Calculated properties

Formula, Space group, Case, Method, Remark, Mean atomic volume [Å3/atom], expt.
Ga2PAs, Cm, -, PBEsol, -, 21.3, -
ZrTiGe2, P-6m2, started as P3m1, r²SCAN, -, 18.8, -
Sn₇Ge₂Si₇, P3m1, -, PBEsol, -, 26.2, -
Li₂TaNbO₆, R3̄, under uniaxial strain of +1.6% in the [0001] direction, LDA, -, 10.3, -
Sn₃S₂Se₄, P3̄m1, "P3̄m1 site ordering, fraction of unlike pairs = 17%", PBE+D3(BJ), -, 24.5, -
TaW₆Mo, R3̄m, -, LAK, -, 16.5, -
Ni8GeSi7, Pm, -2% biaxial strain in the (100) plane, GFN1-xTB (tight binding), doubtful: it relaxed to a cell whose proportions differ from the given one's by over 8%, 13.7, -
GaAlO3, Cm, +2% biaxial strain in the (001) plane, PBEsol, -, 10.3, -
diiron silicide, P6₃/mmc, -, PBEsol, -, 11.0, -
InGaO₃, R3̄, -, PET-OMat-S (machine-learned potential), -, 11.6, InGaO3 (P63/mmc): volume = 11.42 Å³/atom (diffraction)
NaAuBr₂, R3̄m, P = 2 GPa, PET-OMat-S (machine-learned potential), -, 24.6, -
LiSiNO, Pca21, -2.4% uniaxial strain along [010], PET-OMAD-S (machine-learned potential), -, 9.7, -
cubic K3Bi, Fm-3m, -, PBEsol, -, 38.9, K3Bi (P63/mmc): volume = 45.17 Å³/atom (diffraction)
Cd₃Zn₃S₅Se, P3m1, under uniaxial strain of +3% in the [112̄0] direction, Stillinger-Weber (force field), -, 23.0, -
BePbAs₂, R3m, -, PET-MAD-S 1.6 (machine-learned potential), -, 23.8, -
GeTiO₄, Pmn2₁, -, MACE-MPA-0 (machine-learned potential), -, 10.2, -
Ga₂Al₂SbAs₃, Fmm2, -, PBEsol, -, 24.4, -
germanium diselenide, I4̄2d, -, PBE, -, 29.6, -
RhSn, P6₃/mmc, -, CHGNet 0.3.0 (machine-learned potential), -, 19.6, RhSn (P213): volume = 16.92 Å³/atom (diffraction)
TiMoCoAl, F4̄3m, -, PET-OMat-S (machine-learned potential), -, 14.3, -
cupric oxide, P4₂/mmc, +3% equibiaxial strain in (001), LDA, -, 10.9, unstrained CuO (C2/c): volume = 10.13 Å³/atom (diffraction)
Ru5Cu3, Im-3m, at 8 GPa, SevenNet-0 (machine-learned potential), -, 12.8, -
CoAgNi, P3m1, under uniaxial strain of -0.75% in the [0001] direction, PBEsol, doubtful, 12.6, -
Tl4GeSnF12, P-3m1, -, LDA, -, 15.0, -
Nb2CN, Imm2, +0.5% biaxial strain in the (001) plane, SevenNet-0 (machine-learned potential), -, 11.6, -
NiAs-type CrTe, P63/mmc, -, BLYP, -, 25.4, volume = 21.31 Å³/atom (diffraction)
alpha-PbO2-type titanium dioxide, -, under uniaxial strain of +0.5% in the [001] direction, r²SCAN, -, 10.2, "unstrained TiO2 (P42/mnm): volume = 10.39 Å³/atom (300 K, diffraction)"
MgZnO₂, P3m1, -, PW91, -, 12.3, -
IrCo4Ni2, Cm, -, LDA, -, 10.7, -
B3 zirconium carbide, -, -, PET-OMat-S (machine-learned potential), -, 16.5, "ZrC (Fm-3m): volume = 12.98 Å³/atom (298 K, diffraction)"
TaW₃Si₈, Cmmm, -, PET-OMAD-S (machine-learned potential), -, 13.6, -
NbAl₅, P6₃22, under uniaxial strain of -0.8% in the [0001] direction, PET-MAD-S 1.6 (machine-learned potential), -, 15.9, -